{"formula": "L12 Al3Lu", "xc": "r²SCAN", "V/N [Å^3/atom]": 18.2}
{"formula": "In4AlBN6", "sg": "P3m1", "xc": "PET-OMAD-S (machine-learned potential)", "V/N [Å^3/atom]": 13.1}
{"formula": "orthorhombic SnCu2Ag", "sg": "Amm2", "case": "-0.75% (100) biaxial strain", "xc": "PET-MAD-S 1.6 (machine-learned potential)", "V/N [Å^3/atom]": 15.6}
{"formula": "orthorhombic Zr3CN2", "sg": "Immm", "case": "+2% [001] uniaxial strain", "xc": "PBE", "V/N [Å^3/atom]": 12.7}
{"formula": "PtNiSi", "sg": "F-43m", "case": "at 20 GPa", "xc": "AM05", "V/N [Å^3/atom]": 13.1}
{"formula": "rhombohedral SnCd2GeO6", "sg": "R3", "case": "pressure: 16 GPa", "xc": "PBE", "V/N [Å^3/atom]": 10.8}
{"formula": "hexagonal BiCu", "sg": "P63/mmc", "xc": "PET-MAD-S 1.6 (machine-learned potential)", "V/N [Å^3/atom]": 21.2}
{"formula": "tetragonal In2PAs", "sg": "P-4m2", "xc": "LDA", "V/N [Å^3/atom]": 26.2}
{"formula": "rhombohedral NbTaLi2O6", "sg": "R-3", "case": "+1% [11-20] uniaxial strain", "xc": "PBEsol", "V/N [Å^3/atom]": 10.6}
{"formula": "Co2PtPdNi4", "sg": "Pmmm", "xc": "PBEsol", "V/N [Å^3/atom]": 11.6}
{"formula": "monoclinic Co4GeSi3", "sg": "P21", "case": "+1.5% [001] uniaxial strain", "xc": "PET-OMat-S (machine-learned potential)", "V/N [Å^3/atom]": 11.3}
{"formula": "CdZnO2", "sg": "Cm", "xc": "PET-MAD-S 1.6 (machine-learned potential)", "V/N [Å^3/atom]": 13.8}
{"formula": "orthorhombic SnSiO4", "sg": "Pmn21", "case": "+0.5% (001) biaxial strain", "xc": "rigid-ion Morse (force field)", "V/N [Å^3/atom]": 10.2}
{"formula": "hexagonal BP", "sg": "P-6m2", "case": "-1% (0001) biaxial strain", "xc": "LDA", "V/N [Å^3/atom]": 15.2, "expt.": "unstrained BP (F-43m): volume 11.77 Å³/atom (diffraction)"}
{"formula": "tetragonal Bi2Pt", "sg": "I4/mmm", "xc": "optB88-vdW", "V/N [Å^3/atom]": 26.8, "expt.": "Bi2Pt (Pa-3): volume 25.09 Å³/atom (diffraction)"}
{"formula": "orthorhombic AlFeCo2", "sg": "Cmcm", "xc": "PBEsol", "V/N [Å^3/atom]": 11.2}